Crystal	Space group	Case	Theory	Remark	Result	experimental value
NaCl-type LaSb(110)	-	4.6 Å film	PBE	-	electron affinity (EA) 3.18 eV	-
Zn₂SeTe	P3m1	-	SevenNet-0 (machine-learned potential)	without LO-TO splitting	highest Γ-point phonon frequency 185 cm⁻¹	-
bronze-phase TiO₂(001)	-	6.3 Å film	PBE	-	E_surf 0.38 J/m2	TiO2 (rutile, P42/mnm): mean surface energy = 2.2 J/m² (surface enthalpy)
InPb	-	thin film exposing the (010) face, about 10 Å thick ({110} on the underlying cubic axes), with Tl for the outermost In	LDA	-	density of states N(E) averaged over approximately E_F ± 0.2 eV 0.502 states/eV per atom	-
2H-SiC	-	N substitutional on C (NC), 1 in 18	PBEsol	-	cell parameter a 3.079 angstrom; lattice parameter c 5.026 angstrom; mean distance between the dopant and its 4 nearest neighbours 1.908 angstrom; volumetric strain based on volume per atom -0.403 %	-
Sb₄S₃Te₃	Cm	2D sheet, 1 layer	vdW-DF-C09	doubtful: it includes the strain energy of another functional's geometry	E_form -0.21 eV/atom	-
ScGaN₂(010)	Pmc2₁	5.9 Å film	PBE	-	computed E_g (direct) 1.672 eV	-
RuPdSi4	R-3m	(11-20) surface, 4.0 Å film	PBE	-	density of states N(E) averaged over approximately E_F ± 0.2 eV 0.291 states/eV per atom	-
SiGe	R-3m	-	PBEsol	-	computed E_g (direct) 0.462 eV	-
AlIn₃P₄	P-43m	neutral In on the Al site (InAl), 32-atom cell, from the pure elements	PBEsol+D3	doubtful: it includes the strain energy of another functional's geometry	E_form 0.68 eV	-
MgSiN₂(11-20)	P3m1	7.7 Å film	PBEsol	-	mean nearest-neighbor separation 1.771 angstrom; extent of the slab's atomic coordinates along the surface normal 6.781 angstrom; minimum nearest-neighbour distance 1.632 angstrom	-
Hf2CN	P4/mmm	-	PBE	doubtful: it includes the strain energy of another functional's geometry	mixing energy relative to HfC and HfN in the Fm-3m structure -68.11 meV/atom	-
SnSiC₂	P3m1	neutral C vacancy (VC) (site 4 of 6), 36-atom cell, from the pure elements	r²SCAN	doubtful: it includes the strain energy of another functional's geometry	E_form 0.26 eV	-
Ga₂AlN₃(010)	Imm2	4.7 Å film	PBE	-	electron affinity (EA) 4.01 eV	-
Ru₃RhAl₄	Im-3m	neutral Al on the Rh site (AlRh), 32-atom cell, from the pure elements	PBEsol	doubtful	E_form 1.13 eV	-
Cd₄TeSe₃	P6₃mc	-	PET-OMat-S (machine-learned potential)	-	volume 31.4 Å³ per atom	-
Cd₂SSe(11-20)	P3m1	8.6 Å film	PBEsol+D3(BJ)	-	electron affinity (EA) 4.40 eV	-
Al5InGa2P6As2	P1	-	PBEsol	-	hole effective mass (harmonic mean over directions) 0.308 m0; mixing energy relative to In₃GaP₃As and Al₃GaP₃As in the Cm structure 5.043 meV/atom	-
RbNaF2	P4/mmm	(110) surface, 10.6 Å film	LDA	-	E_vac − E_VBM 5.76 eV	-
NaFeAs	P4/nmm	(100) surface, 5.8 Å film	PBEsol	doubtful	electron work function 3.19 eV	NaFeAs (P4/nmm): work function = 2.45 eV (on the (001) face, by laser photoemission, on a cleaved crystal)
Ga₅P₂As₂Sb(11-20)	R3m	4.1 Å film	PBE	-	electron affinity (EA) 3.74 eV	-
GeSe₂	P-3m1	2D sheet, 3 layers	PBE+D3(BJ)	-	mean nearest-neighbor separation 2.572 angstrom; height difference Δz between the highest and lowest atoms 14.96 angstrom; avg. interlayer spacing 5.959 angstrom	-
In₃NPAs	P3m1	-	PET-MAD-S 1.6 (machine-learned potential)	-	isotropic shear modulus μ (Hill approximation) 30.59 GPa; E_VRH 80.71 GPa; elastic stiffness coefficient c11 116.6 GPa; elastic stiffness coefficient c12 50.61 GPa; elastic stiffness coefficient c13 47.00 GPa; elastic stiffness coefficient c33 150.5 GPa	-
B2 PtAl	Pm-3m	-	SevenNet-l3i5 (machine-learned potential)	-	volume 14.8 Å³ per atom	-